DFT results

compound  symmetry  system  theory  remark  result  experimental value
Mo6RhAl  Pm-3  -  HSE  doubtful: the average over energy may be far from the value at the Fermi level itself, and can even change the other way  density of states within about 0.2 eV of the Fermi energy 0.581 states/eV per atom  -
BaAu2  P6/mmm  -  mBEEF  -  E_f -0.9 eV per atom  -
GeAsSe  Pnna  +0.75% uniaxial strain along [010]  rVV10  -  volume per atom 27 Å^3/atom  unstrained GeAsSe (Pnna): volume = 24.94 Å³/atom (diffraction)
Zr4CN3  Pmmm  -  HISS  without LO-TO splitting  top zone-centre optical mode 607 cm-1  -
barium silver phosphide (Ba2AgP)  R3m, no. 160  -  r²SCAN  without LO-TO splitting  top zone-centre optical mode 200 cm-1  -
ordered In0.5Al0.5As0.25Sb0.75  Pmm2, no. 25  -  r²SCAN  doubtful  CBM effective mass 0.07 m_0  -
ordered Cd0.2Zn0.8S0.4Te0.6  R3m, no. 160  -  HSE  -  calculated bandgap 1.3 eV  -
LaScRh intermetallic  P4/nmm, no. 129  -  vdW-DF2  doubtful: it relaxed to a cell whose proportions differ from the given one's by over 8%  density of states within about 0.2 eV of the Fermi energy 1.464 states/eV per atom  -
titanium tin carbide (Ti3SnC)  Pm-3m, no. 221  -  PET-OMAD-S (machine-learned potential)  -  vL (polycrystal) 6.172 km/s; aggregate shear-wave velocity VS 3.238 km/s; elastic Debye temperature θD 439.6 K  -
hcp Au  P63/mmc  -  LDA  -  volume per atom 17 Å^3/atom  volume = 17.77 Å³/atom (diffraction)
BaSrLa4Zn2O10  I422  -  GGA-PBEsol  -  CBM effective mass 0.85 m_0  -
NaAg3SiSe4  P-43m, no. 215  -  GGA-PBEsol  -  E_f -0.2 eV per atom  -
SnGe  P3m1  +0.75% biaxial strain in the (11-20) plane  HISS  -  calculated bandgap 0.3 eV  -
CdI2-type HfSe2  -  at p = 3 GPa  PET-MAD-S 1.6+D3(BJ) (machine-learned potential)  -  volume per atom 23 Å^3/atom  -
gallium aluminum nitride (GaAl2N3)  P-3m1, no. 164  +2% [11-20] uniaxial strain, lateral dimensions fixed  HLE16  -  calculated bandgap 3.0 eV  GaAl2N3 (alloy, P63mc): band gap = 4.87 eV (film, optical transmittance and reflectance)
cesium silver tantalum selenide (Cs2AgTaSe4)  Fddd, no. 70  uniaxial [010] strain of +2%  optPBE-vdW  -  volume per atom 37 Å^3/atom  -